Computed values

With DFT-HSE06, we obtain for monoclinic LaSe$_{2}$ in C2/m a calculated widest gap near the Fermi level of 2.029 eV and a calculated gap between filled and empty levels of 2.029 eV. In the lab, LaSe2 (P21/c) shows a band gap of 1.06 eV (film, optical transmission).
With DFT-HSE06, we obtain for the (110) face of tetragonal Cu$_{2}$La$_{3}$Zn in P4/mmm (10.3 Å slab) a density of states within about 0.2 eV of the Fermi level of 0.812 states/eV per atom.
With PET-OMAD-S (machine-learned potential), we obtain for neutral Ag on the In site in cubic AgInMg$_{3}$ in Pm$\bar{3}$m (30-atom cell, chemical potentials of the pure elements) a formation energy of -0.29 eV.
Calculations on a Nb dopant on a Pd site in L12 Cu$_{3}$Pd (1 out of 8) with DFT-PBEsol yield a density of states within about 0.4 eV of the Fermi level of 0.452 states/eV per atom.
Calculations on the (100) surface of Li2SrSnSe4 in I-42m (3.5 Å film) with DFT-PBEsol yield a surface energy of 0.37 J/m².
With r²SCAN+rVV10, we obtain for tetragonal Ge$_{4}$IrNi$_{4}$PdSi$_{2}$ in I4mm a volume of 13.6 Å³ per atom.
With DFT-r2SCAN, we obtain for tetragonal Al$_{5}$Fe$_{4}$Ir in P4/mmm (remark: doubtful: it relaxed to a cell whose proportions differ from the given one's by over 8%) a lowest optical phonon at the zone centre (negative if imaginary) of 77.59 cm⁻¹.
Calculations on monoclinic ordered Ge$_{0.5}$Si$_{0.5}$O$_{2}$ in P2$_{1}$/c with HSE06@PBE yield a calculated smallest direct gap of 5.101 eV.
With DFT-HSE06, we obtain for RbKC2 in Pnma a lattice constant a of 7.901 Å, a lattice constant b of 5.756 Å, a lattice constant c of 9.022 Å, a density of 2.405 g/cm³, a mean distance to the nearest neighbour of 2.168 Å and a shortest distance between two atoms of 1.256 Å. Measurements on it find a = 8.086, b = 5.218, c = 9.584 Å (298 K, laboratory powder X-ray diffraction, on the paper's own axes).
With DFT-r2SCAN, we obtain for the (110) face of CrB-type GeY (11.8 Å slab) a surface energy of 1.63 J/m².
With DFT-r2SCAN, we obtain for the (10$\bar{1}$0) face of trigonal Co$_{2}$Ga$_{3}$Ni in P$\bar{3}$m1 (7.0 Å slab) (remark: doubtful) a surface energy of 1.73 J/m².
Calculations on an Ag dopant on a Na site (6-fold site) in monoclinic Fr$_{2}$I$_{5}$Na$_{3}$ in C2/m (1 out of 9) with DFT-HSE06 yield a calculated widest gap near the Fermi level of 3.767 eV and a calculated gap between filled and empty levels of 3.767 eV.
With HISS, we obtain for the neutral Al vacancy (site 2 of 4) in triclinic Al$_{2}$GaN$_{2}$P in P1 (24 atoms per supercell) a calculated widest gap near the Fermi level of 0.218 eV and a calculated gap between filled and empty levels of 0.000 eV.
With DFT-HSE06, we obtain for a (0001) film of Mg6Ir2Rh (about 8 Å thick (on the ordered crystal's own axes), with Hg for the outermost Mg) a calculated band gap of 0.00 eV.
Calculations on the neutral Ni vacancy (site 2 of 3) in tetragonal CrNi$_{7}$ in P4/mmm (32 atoms per supercell) with DFT-PBEsol yield a mean outward shift of the defect site's first shell of neighbours of -0.033 Å and a largest shift of a host atom of 0.050 Å.
Calculations on triclinic BrCl$_{5}$KNa$_{2}$Y in P1 with DFT-r2SCAN (remark: doubtful) yield a mean electron effective mass of 4.84 electron masses.